First-principles data

FeSi2 in P4/mmm; RPBE; volume 13 Å^3/atom [measured: volume 12.47 Å³/atom (diffraction)]
rhombohedral Sc7CCl12 in R-3, rhombohedral, pressure: 8 GPa; PBE; density of states within about 0.4 eV of the Fermi energy 0.353 states/eV per atom